{"formula": "Sn2Ge3Se3Te2", "sg": "#160", "xc": "PBEsol", "length of lattice vector a [Å]": 4.127, "c-axis length [Å]": 51.65, "theoretical density [g/cm³]": 6.196, "⟨d_NN⟩ [Å]": 2.822, "shortest Sn nearest-neighbour distance [Å]": 2.848, "longest center-to-vertex distance in the Sn coordination polyhedron [Å]": 3.110}
{"formula": "CrMoN2", "sg": "#164", "case": "-0.5% biaxial strain in the (10-10) plane", "xc": "PBE", "remark": "doubtful", "calculated VBM–CBM gap [eV]": 0.0}
{"formula": "K5AuSb2", "sg": "R-3m", "xc": "PBE", "volume [Å³ per atom]": 38}
{"formula": "copper (Cu)", "xc": "PBE", "B_0 [GPa]": 139, "measured": "bulk modulus = 137.1 GPa (300 K, ultrasonic pulse-echo)"}
{"formula": "M'-LuTaO4", "sg": "P2/c", "case": "+2% uniaxial strain along [010], other dimensions held", "xc": "PBEsol", "average electron effective mass [m₀]": 1.92}
{"formula": "gold (Au)", "xc": "PBEsol", "theoretical density [g/cm³]": 18.91, "⟨d_NN⟩ [Å]": 2.903, "length of lattice vector a [Å]": 4.105, "Au-site bond length averaged over the 12 nearest neighbours [Å]": 2.903, "measured": "density = 19.28 g/cm³ (fcc, 293 K, X-ray diffraction), a = 4.08 Å (fcc)"}
{"formula": "FeTe", "case": "sheet", "xc": "HSE06", "remark": "doubtful: this k-mesh is coarse for a metal", "electron work function [eV]": 5.0}
{"formula": "Ga2Al2Sb3As", "sg": "#42", "xc": "PET-OMat-S (machine-learned potential)", "B_0 [GPa]": 50}